First-principles data

compound & space group & system & functional & remark & result & measured \\
\hline
TiTaVC3 & I4mm & - & PET-OMat-S (machine-learned potential) & - & lowest zone-centre optic mode frequency (negative when imaginary) 173.4 cm^-1 & - \\
ScInN$_{2}$ & R$\bar{3}$m, no. 166 & - & DFT (LDA) & - & m$_{h}$* (harmonic average over directions) 0.410 m_0 & - \\
LuAuGe & P6$_{3}$mc, no. 186 & - & DFT (PBEsol) & doubtful & 300 K lattice-scattering resistivity in the basal plane 56.40 micro-ohm cm; 300 K lattice-scattering resistivity along c 127.3 micro-ohm cm; total EPC strength λ 0.155; mean free path of electrons at 300 K 18.34 nm & resistivity 90 μΩ cm (polycrystal, 300 K) \\
MgGeN$_{2}$ & P3m1, no. 156 & +1.6% biaxial strain in the (0001) plane & DFT (LDA) & - & strain-induced change in total energy 5.742 meV/atom; average of the two in-plane principal stresses (tension taken as positive) 4.668 GPa & - \\